{"compound": "calcite LuBO3", "method": "r²SCAN", "average volume per atom [A^3/atom]": 11.3, "experimental value": "volume = 11.31 Å³/atom (diffraction)"}
{"compound": "YCCl", "space_group": "C2/m", "method": "r2SCAN+rVV10", "ΔEf [eV/atom]": -1.54}
{"compound": "Cs4RbF5", "space_group": "I4/m", "method": "HSE06", "theoretical E_gap [eV]": 7.27}
{"compound": "ThAl2Si", "space_group": "P-3m1", "system": "(0001)-oriented surface", "method": "r²SCAN", "r2SCAN activation energy for H2 dissociation from the gas phase [eV]": 0.84, "transition-state energy ETS for dissociative adsorption of H2 (r²SCAN) [eV]": 0.84, "H2 dissociated-state energy with the fragments next to each other (r2SCAN meta-GGA) [eV]": 0.05}
{"compound": "La3ThPO5", "space_group": "P3m1", "method": "r²SCAN", "volumetric mass density [g cm⁻³]": 7.01, "formation energy with respect to competing phases [meV/atom]": 58, "atomisation energy per atom [eV/atom]": 6.93}
{"compound": "TaMoBeB", "space_group": "Amm2", "method": "r²SCAN", "volumetric mass density [g cm⁻³]": 10.85, "formation energy with respect to competing phases [meV/atom]": 14, "atomisation energy per atom [eV/atom]": 6.49, "D(EF) [per eV per atom]": 0.13}
{"compound": "SiC: 4H-SiC with 1 C, 1 N and 1 O added, and 2 Si removed, structure 4ee2aa", "method": "Our DFT code (PBEsol)", "energy relative to the starting structure [eV]": -0.32}
{"compound": "KSiBO4", "space_group": "P31c", "method": "HSE06", "theoretical E_gap [eV]": 7.31}
{"compound": "CuI grown at 350 °C (anion share 0.7) with Na at a doping level of 10^17 cm⁻³", "method": "VASP (PBEsol with hybrid band edges)", "log₁₀ of the free-hole density nh in cm⁻³": 19.07, "acceptor level EA [eV]": 0.150, "log₁₀ of the solubility C_sol in cm⁻³": 17.27, "supersaturation in energy terms [eV]": -0.0338}
{"compound": "WTe2", "space_group": "P63/mmc", "method": "HSE06+D3", "theoretical E_gap [eV]": 0.98, "experimental value": "WTe2 (1T', 6-layer polytype): band gap = 0.06 eV (quantum spin Hall monolayer on bilayer graphene/6H-SiC, ARPES)"}
{"compound": "Sr2CaTeO6", "space_group": "P21/c", "method": "r²SCAN", "magnetic moment [μB/atom]": 0.00}
{"compound": "Th2Ni2I", "space_group": "P-6m2", "method": "r2SCAN+rVV10", "magnetic moment [μB/atom]": 0.00}